Compound  Symmetry  System  Method  Remark  Result  experiment
tetragonal europium titanate  -  -  DFT (LDA)  -  volume per atom 11.2 Å³/atom  EuTiO3 (Pm-3m): volume 11.91 Å³/atom (diffraction)
trigonal B3SbN2As2  No. 156  with the lattice vectors of B3AlN2As2  AM05  -  DOS within ~0.2 eV of EF 0.213 states/eV per atom  -
hexagonal Tm2Co6Ge3  No. 189  -  DFT-PBE  -  length of lattice vector a 6.870 Å; c lattice constant 3.999 Å  -
tetragonal CeAuSb2  No. 129  -  MACE-MPA-0 (machine-learned potential)  -  volume per atom 25.0 Å³/atom  -
rutile vanadium dioxide  No. 136  ferromagnetic order  WC  -  DOS within ~0.4 eV of EF 0.554 states/eV per atom; spin polarization ratio near the Fermi energy 79.79 %; largest local magnetic moment (spin contribution) 0.918 μB  -
trigonal Pb2CdS2Se  No. 156  -  PBE+U  -  volume per atom 25.7 Å³/atom  -
molybdenum diselenide  -  two-dimensional (2D) nanosheet, strained +0.5% along both in-plane axes  Stillinger-Weber (force field)  -  total energy per atom referenced to zero strain 0.669 meV/atom; mean normal membrane stress (tension positive) 0.666 N/m  -
tetragonal Sr2HfRuO6  No. 124  (001) plane strained biaxially by +1.2%  DFT-PBE  doubtful  total magnetic moment per atom 0.20 μB per atom  -
monoclinic Sn2CdZnO4  No. 6  -  MACE-MPA-0 (machine-learned potential)  -  frequency of the lowest Γ-point optical mode (negative values denote imaginary frequencies) 49.09 1/cm  -
cubic MgZnIn4O8  No. 216  -  DFT-r2SCAN  -  length of lattice vector a 8.948 Å; crystal density 6.277 g/cm³; avg. NN distance rNN 2.072 Å  -
rhombohedral InAlO3  No. 160  (11-20) plane strained biaxially by -2%  MACE-MPA-0 (machine-learned potential)  -  total energy per atom referenced to zero strain 7.935 meV/atom; mean in-plane normal stress in the tension-positive convention -5.643 GPa  -
ZrTiO4  I41/amd  -  DFT (LDA)  -  calculated band gap Eg 3.24 eV  ZrTiO4 (alloy, Pbcn): band gap 3.65 eV (diffuse reflectance at room temperature)
CuPt-ordered GaAlAs2  -  [0001] axis strained uniaxially by -1.5%  DFT-PBE  -  total energy per atom referenced to zero strain 2.062 meV/atom; uniaxial stress σ (positive in tension) -1.824 GPa  -
tetragonal lithium gallate  No. 92  -  DFT-PBEsol  -  volume per atom 11.2 Å³/atom  LiGaO2 (Pna21): volume 10.75 Å³/atom (diffraction)
α-lead(II) oxide  No. 129  -  DFT (LDA)  -  hole effective mass (harmonic mean over directions) 3.253 mₑ  -
monoclinic Cd5S3Se2  No. 8  -  DFT-PBEsol  -  calculated lowest direct band-gap energy E_dir 0.718 eV  -